PBEsol gives a sheet of MoSTe (remark: without LO-TO splitting) a highest zone-center phonon frequency of 417 cm⁻¹.

r²SCAN predicts that LiBiGe2O6 (P4/mmm) (at 6 GPa) (remark: without LO-TO splitting) has a highest zone-center phonon frequency of 930 cm⁻¹.

MACE-MPA-0 (machine-learned potential) predicts that YInOSe (R3m) (remark: without LO-TO splitting) has a highest zone-center phonon frequency of 344 cm⁻¹.

r²SCAN predicts that B1 LaBi (remark: without LO-TO splitting) has a highest zone-center phonon frequency of 100 cm⁻¹.

PET-OMat-S (machine-learned potential) predicts that tetragonal BiCuSeO (P4/nmm) (-3% biaxial strain in the (110) plane) (remark: without LO-TO splitting) has a highest zone-center phonon frequency of 454 cm⁻¹.

MACE-MPA-0 (machine-learned potential) predicts that a sheet of BN (+0.75% biaxial strain in its plane) (remark: without LO-TO splitting) has a highest zone-center phonon frequency of 730 cm⁻¹.

PET-OMAD-S (machine-learned potential) gives cubic SrTiO3 (Pm-3m) (+0.8% uniaxial strain along [111]) (remark: without LO-TO splitting) a highest zone-center phonon frequency of 521 cm⁻¹. Experimentally, unstrained SrTiO3 (cubic perovskite, Pm-3m) has a highest zone-centre phonon of 544 cm⁻¹ (single crystal, 300 K, infrared ellipsometry).

PBEsol predicts that orthorhombic ordered Sn<sub>0.25</sub>Si<sub>0.75</sub> (Fmm2) (+0.75% biaxial strain in the (010) plane) (remark: without LO-TO splitting) has a highest zone-center phonon frequency of 472 cm⁻¹.

GFN1-xTB (tight binding) predicts that hcp Rh (at 4.5 GPa) (remark: without LO-TO splitting) has a highest zone-center phonon frequency of 195 cm⁻¹.

LDA predicts that rhombohedral ordered Si<sub>0.5</sub>Ge<sub>0.5</sub> (R-3m) (+3% biaxial strain in the (10-10) plane) (remark: without LO-TO splitting) has a highest zone-center phonon frequency of 470 cm⁻¹. Experimentally, Si0.5Ge0.5 (diamond-type random alloy, Fd-3m) has a highest zone-centre phonon of 490 cm⁻¹ (film, 300 K, Raman scattering).

PET-OMat-S (machine-learned potential) gives rhombohedral Ag<sub>3</sub>Cu<sub>3</sub>Sn<sub>2</sub> (R3m) (remark: without LO-TO splitting) a highest zone-center phonon frequency of 160 cm⁻¹.

r²SCAN gives L12 Pt<sub>3</sub>Sn (remark: without LO-TO splitting) a highest zone-center phonon frequency of 171 cm⁻¹.